First-principles data

Compound & Symmetry & Case & Method & Result & lab value \\
\hline
tetragonal YIn2Al & #123 & - & PET-OMAD-S (machine-learned potential) & C44 45.65 GPa; Poisson's ratio (Voigt–Reuss–Hill average) 0.252; polycrystalline longitudinal sound velocity 4.285 km s⁻¹; transverse sound velocity vt of the polycrystalline aggregate 2.467 km s⁻¹; θD^el 290.7 K & - \\
zinc-blende ZnTe & - & -0.8% axial strain in the [111] direction & r2SCAN meta-GGA & cell volume per atom 28.4 Å³/atom & unstrained ZnTe (F-43m): volume 28.22 Å³/atom (diffraction) \\